Simulation summary

- Be3ZnSSe3 [R3m]: PET-OMat-S (machine-learned potential) bulk modulus 72 GPa
- wurtzite boron monophosphide: DFT (PBE) bulk modulus 161 GPa [experimental value: BP (F-43m): bulk modulus = 172 GPa]
- YFe2 [P63/mmc]: SevenNet-l3i5 (machine-learned potential) bulk modulus 96 GPa
- K4HgAs2 [R-3m]: revPBE bulk modulus 18 GPa
- ordered Zn0.25Cd0.75S [P-43m]: DFT (PBEsol) bulk modulus 66 GPa
- YGaN2 [P4/mmm]: PET-MAD-S 1.6 (machine-learned potential) bulk modulus 179 GPa
- face-centered cubic elemental ruthenium: DFT (PBE) bulk modulus 308 GPa [experimental value: Ru (hcp, P63/mmc): bulk modulus = 320.8 GPa]
- ordered Ge0.2Si0.8C [P3m1]: MACE-MPA-0 (machine-learned potential) bulk modulus 206 GPa
- TaSi2 [P6/mmm]: PET-OMAD-S (machine-learned potential) bulk modulus 171 GPa [experimental value: TaSi2 (P6422): bulk modulus = 192.5 GPa (295 K, resonant ultrasound spectroscopy)]
- B2 cobalt monoaluminide: PET-OMat-S (machine-learned potential) bulk modulus 176 GPa [experimental value: bulk modulus = 162 GPa (CsCl type)]
- RbNbN2 [R-3m]: PET-OMat-S (machine-learned potential) bulk modulus 118 GPa
- InGaS3 [P63/mmc]: MACE-MPA-0 (machine-learned potential) bulk modulus 79 GPa
- WSi3C4 [P3m1]: GFN1-xTB (tight binding) (remark: doubtful: the cell is unstable against strain in DFT) bulk modulus 187 GPa
- 1T-stannic sulfide: PBE+D3(BJ) bulk modulus 36 GPa [experimental value: bulk modulus = 27.9 GPa]
- ordered PbSe0.75S0.25 [Pm-3m]: DFT (r2SCAN) bulk modulus 53 GPa
- KNaHI [P4mm]: DFT (r2SCAN) bulk modulus 13 GPa